Computed values

| Compound | Symmetry | Case | Functional | Remark | Result | observed |
|---|---|---|---|---|---|---|
| K2NaInAs2 | C2/c | P substituting for As, 1 in 8 | GW (G0W0 from r2SCAN) | - | theoretical widest gap in the density of states around EF 1.444 eV; theoretical HOMO-LUMO gap 1.444 eV | - |
| trigonal Ba5Nb4O15 | No. 164 | - | LDA | - | theoretical widest gap in the density of states around EF 2.665 eV; theoretical HOMO-LUMO gap 2.665 eV | band gap = 3.85 eV (layered perovskite) |
| monoclinic ordered Ge0.9375Si0.0625 | No. 8 | neutral Si_Ge center (site 14 of 15), supercell size: 64 atoms | HISS | - | theoretical widest gap in the density of states around EF 1.004 eV; theoretical HOMO-LUMO gap 1.004 eV | - |
| hexagonal YHBrI | No. 186 | S_Br center, 1 out of 8 | HSE06+D3(BJ) | doubtful: the run may have ended in a false, metastable or unconverged electronic or spin state | theoretical widest gap in the density of states around EF 3.759 eV; theoretical HOMO-LUMO gap 0.000 eV; net magnetic moment of the simulation cell (spin only) 0.500 μB; maximum atom-resolved spin moment 0.106 μB | - |
| tetragonal BeZnSi2As4 | No. 82 | Ga_Zn center, 1 out of 4 | HSE | - | theoretical widest gap in the density of states around EF 1.658 eV; theoretical HOMO-LUMO gap 0.000 eV | - |
| BaGaAlS4 | P4/nbm | - | AK13 | - | theoretical widest gap in the density of states around EF 3.765 eV; theoretical HOMO-LUMO gap 3.765 eV | - |
| monoclinic MgZn6O7 | No. 8 | neutral V_Zn center (site 4 of 6), supercell size: 28 atoms | DD-r2SCANH | - | theoretical widest gap in the density of states around EF 1.371 eV; theoretical HOMO-LUMO gap 1.211 eV; net magnetic moment of the simulation cell (spin only) 2 μB; maximum atom-resolved spin moment 0.711 μB | - |
| Sc6ZnGeN8 | P-42m | - | HSE | - | theoretical widest gap in the density of states around EF 2.936 eV; theoretical HOMO-LUMO gap 2.936 eV | - |
| orthorhombic sodium tantalum oxide | No. 63 | neutral Ta_Na center (4-fold site), supercell size: 40 atoms | HSE | doubtful: the moment doesn't fit the electron count, so bands are partly filled on this k-mesh | theoretical widest gap in the density of states around EF 3.043 eV; theoretical HOMO-LUMO gap 0.000 eV; net magnetic moment of the simulation cell (spin only) 1.5 μB; maximum atom-resolved spin moment 1.364 μB | undoped NaTaO3 (phase not stated): band gap = 4.0 eV (powder, NiO-loaded photocatalyst) |
| trigonal Mg2Zn4S5Te | No. 143 | - | HSEsol | - | theoretical widest gap in the density of states around EF 3.240 eV; theoretical HOMO-LUMO gap 3.240 eV | - |
| monoclinic InAlTe3 | No. 9 | - | GGA-PBEsol | - | theoretical widest gap in the density of states around EF 0.865 eV; theoretical HOMO-LUMO gap 0.865 eV | - |
| triclinic Mg3Cd4Se2Te5 | No. 1 | - | MN12-SX | - | theoretical widest gap in the density of states around EF 2.029 eV; theoretical HOMO-LUMO gap 2.029 eV | - |
| tetragonal ordered Mg0.5Zn0.5O | No. 129 | Al_Zn center, 1 out of 8 | r2SCAN+D3(BJ) | - | theoretical widest gap in the density of states around EF 2.611 eV; theoretical HOMO-LUMO gap 0.000 eV | Mg0.5Zn0.5O (alloy): band gap = 4.5 eV (film, metastable solid solution) |
| trigonal TiSn3S8 | No. 164 | - | r²SCAN | - | theoretical widest gap in the density of states around EF 0.755 eV; theoretical HOMO-LUMO gap 0.755 eV | - |
| Ba2Mn2As2O | C2/m | neutral O vacancy, 28-atom cell | HSE | - | theoretical widest gap in the density of states around EF 1.070 eV; theoretical HOMO-LUMO gap 1.070 eV; net magnetic moment of the simulation cell (spin only) 0.000 μB; maximum atom-resolved spin moment 4.450 μB | - |
| β-beryllia | - | Se_Be center, doped with 3.12% selenium | mBEEF | doubtful | theoretical widest gap in the density of states around EF 2.528 eV | undoped BeO (wurtzite, P63mc): band gap = 10.6 eV |
| monoclinic AsSBr | No. 11 | Zn_As center, 1 out of 8 | LDA | - | theoretical widest gap in the density of states around EF 1.334 eV; theoretical HOMO-LUMO gap 0.000 eV | undoped AsSBr (phase not stated): band gap = 2.5 eV (thermal gap from conductivity, conductivity versus temperature) |
| monoclinic RaMn2O3 | No. 12 | Cr_Mn center, 1 out of 12 | HSE | - | theoretical widest gap in the density of states around EF 2.173 eV; theoretical HOMO-LUMO gap 2.173 eV; net magnetic moment of the simulation cell (spin only) 1 μB; maximum atom-resolved spin moment 4.256 μB | - |
| hexagonal LiBaSb | No. 194 | neutral V_Li center, supercell size: 24 atoms | LDA | - | theoretical widest gap in the density of states around EF 0.576 eV; theoretical HOMO-LUMO gap 0.000 eV | - |
| rhombohedral NaAg2InCl6 | No. 146 | Cd_In center, doped with 25% cadmium | r²SCAN | - | theoretical widest gap in the density of states around EF 2.290 eV; theoretical HOMO-LUMO gap 0.000 eV | - |
| monoclinic Na2CdSnO4 | No. 10 | Cl_O center (next to 1 Cd, 3 Na and 2 Sn), 1 out of 16 | HSE | - | theoretical widest gap in the density of states around EF 2.373 eV; theoretical HOMO-LUMO gap 0.000 eV | - |
| rhombohedral YScN2 | No. 160 | - | HISS | - | theoretical widest gap in the density of states around EF 1.428 eV; theoretical HOMO-LUMO gap 1.428 eV | - |
| Ba4Zr3O10 | I4/mmm | Br substituting for O (site 3 of 4), 1 in 20 | HSE | - | theoretical widest gap in the density of states around EF 4.451 eV; theoretical HOMO-LUMO gap 0.000 eV | - |
| SnGe9Si2 | Cm | - | HSE | - | theoretical widest gap in the density of states around EF 0.526 eV; theoretical HOMO-LUMO gap 0.526 eV | - |
| Cd3Zn4S3Te4 | R3m | P substituting for S (site 2 of 3), 1 in 9 | HSE | - | theoretical widest gap in the density of states around EF 1.021 eV; theoretical HOMO-LUMO gap 0.000 eV | - |
| triclinic Li6CuB4O10 | No. 1 | - | DSH | doubtful | theoretical widest gap in the density of states around EF 8.281 eV | - |
| monoclinic Ca7CuPt2O12 | No. 5 | - | DSH | doubtful | theoretical widest gap in the density of states around EF 5.408 eV | - |
| orthorhombic RbAu2PSe4 | No. 23 | Sn_P center, 1 out of 4 | r²SCAN | - | theoretical widest gap in the density of states around EF 1.203 eV; theoretical HOMO-LUMO gap 0.000 eV | - |
| HfRh3B | Pm-3m | Zr substituting for Hf, 1 in 7 | PBE0+SOC | - | theoretical widest gap in the density of states around EF 0.676 eV; theoretical HOMO-LUMO gap 0.676 eV | - |
| monoclinic ordered In0.75Al0.25N | No. 6 | neutral V_In center (site 6 of 6), supercell size: 32 atoms | r2SCANh | - | theoretical widest gap in the density of states around EF 1.032 eV; theoretical HOMO-LUMO gap 1.032 eV; net magnetic moment of the simulation cell (spin only) 3 μB; maximum atom-resolved spin moment 0.601 μB | - |
| monoclinic CaB2S4 | No. 9 | - | DD-RSH-CAM | - | theoretical widest gap in the density of states around EF 4.370 eV; theoretical HOMO-LUMO gap 4.370 eV | - |
| In2Ga3P3S3 | Pm | - | HSEsol | - | theoretical widest gap in the density of states around EF 2.075 eV; theoretical HOMO-LUMO gap 2.075 eV | - |